Formula & Space group & Case & Theory & Remark & Highest Γ-point phonon frequency [cm-1] & experiment \\
\hline
ScZnGaC2 & P-4m2, tetragonal & - & MACE-MPA-0 (machine-learned potential) & without LO-TO splitting & 550 & - \\
SnO2 & P6222, hexagonal & - & DFT (PBE) & without LO-TO splitting & 853 & SnO2 (rutile, P42/mnm): highest zone-centre phonon = 776 cm⁻¹ (single crystal, B2g, Raman) \\
PbVCSn & Pmm2, orthorhombic & - & DFT (PBE) & without LO-TO splitting & 620 & - \\
Ag5CuSn2 & Pm, monoclinic & - & SevenNet-0 (machine-learned potential) & without LO-TO splitting & 147 & - \\
K2PtH4 & I4/mmm, tetragonal & -2.4% uniaxial deformation along [100], cell otherwise fixed & DFT (PBEsol) & without LO-TO splitting & 2062 & - \\
h-BN & P63/mmc, hexagonal & -1.5% equibiaxial strain in (0001) & rev-vdW-DF2 & without LO-TO splitting & 1430 & unstrained BN (hexagonal, AA' stacking, P63/mmc): highest zone-centre phonon = 1367 cm⁻¹ (infrared spectroscopy) \\
HfSiW2O10 & Pmm2, orthorhombic & - & PET-OMat-S (machine-learned potential) & without LO-TO splitting & 962 & - \\
LaPd2Si2 & I4/mmm & - & PET-MAD-S 1.6 (machine-learned potential) & without LO-TO splitting & 303 & - \\
NiCu2Zn & P4/mmm, tetragonal & -3% [001] uniaxial strain & PET-OMAD-S (machine-learned potential) & without LO-TO splitting & 265 & - \\
CoN & F-43m & -1.2% uniaxial strain along [111] & PET-OMAD-S (machine-learned potential) & without LO-TO splitting & 629 & - \\
InCuGa2O4 & P-6m2 & - & SevenNet-l3i5+D3(BJ) (machine-learned potential) & without LO-TO splitting & 705 & - \\
Sc2AlN3 & Immm, orthorhombic & (001)-plane biaxial strain: +3%, cell clamped out of plane & DFT (PBEsol) & without LO-TO splitting & 585 & - \\
rocksalt InN & Fm-3m, cubic & - & GFN1-xTB (tight binding) & without LO-TO splitting & 257 & InN (F-43m): highest zone-centre phonon = 457 cm⁻¹ (film, Raman scattering) \\
CdAg2Sn & Fm-3m & - & PET-MAD-S 1.6 (machine-learned potential) & without LO-TO splitting & 100 & - \\
ordered Sn0.5Si0.5O2 & Cc, monoclinic & - & rigid-ion Morse (force field) & doubtful: it relaxed to a cell whose proportions differ from the given one's by over 8%; without LO-TO splitting & 997 & - \\
ordered W0.75Mo0.25O3 & P4, tetragonal & +0.75% equibiaxial strain in (001) & DFT (PBE) & without LO-TO splitting & 1032 & - \\
In2Sn & Fm-3m, cubic & lattice parameters set to Mg2Sn values & DFT (PBEsol) & without LO-TO splitting & 143 & - \\
L11 NiCu & R-3m & - & MACE-MPA-0 (machine-learned potential) & without LO-TO splitting & 259 & - \\
TiRu & Pm-3m, cubic & lattice parameters set to TiCo values & BLYP & without LO-TO splitting & 251 & - \\
LiBaBi & P-62m, hexagonal & +2% [0001] uniaxial strain & DFT (PBE) & without LO-TO splitting & 239 & - \\
Mn3Ni3Ge2 & Amm2, orthorhombic & - & PET-OMat-S (machine-learned potential) & without LO-TO splitting & 281 & - \\
tetradymite-type Sb2SeTe2 & - & -2% equibiaxial strain in (0001) & PBE+D3(BJ) & without LO-TO splitting & 187 & unstrained Sb2SeTe2 (rhombohedral tetradymite-type, R-3m): highest zone-centre phonon = 168 cm⁻¹ (300 K, polarised micro-Raman) \\
hexagonal Li3Sb & P63/mmc & - & DFT (PBE) & without LO-TO splitting & 419 & - \\
Hg3Se2Te & P3m1, trigonal & - & Stillinger-Weber (force field) & without LO-TO splitting & 210 & - \\
WMoS2Se2 & P3m1 & -1% biaxial strain in the (0001) plane & PBE+D3(BJ) & without LO-TO splitting & 443 & - \\
tetragonal perovskite BaTiO3 & - & +1.5% equibiaxial strain in (100) & DFT (PBEsol) & without LO-TO splitting & 544 & unstrained BaTiO3 (tetragonal perovskite, P4mm): highest zone-centre phonon = 520 cm⁻¹ (powder, 300 K, Raman spectroscopy) \\
Co3Au3Sn2 & Amm2 & - & MACE-MPA-0 (machine-learned potential) & without LO-TO splitting & 215 & - \\
Rb2Cs2PBr & R-3m, rhombohedral & - & DFT (PBE) & without LO-TO splitting & 167 & - \\
B2 TiAl & - & - & DFT (PBEsol) & without LO-TO splitting & 323 & - \\
cristobalite-type BPO4 & - & (001)-plane biaxial strain: +2.25%, cell clamped out of plane & MACE-MPA-0+D3(BJ) (machine-learned potential) & without LO-TO splitting & 1087 & - \\
MoP & P-6m2 & -3% biaxial strain in the (10-10) plane & PET-OMAD-S (machine-learned potential) & without LO-TO splitting & 431 & unstrained MoP (P-6m2): highest zone-centre phonon = 409 cm⁻¹ (single crystal, Raman at room temperature) \\
arsenopyrite FeAsS & - & -3% equibiaxial strain in (100) & DFT (PBE) & doubtful; without LO-TO splitting & 494 & - \\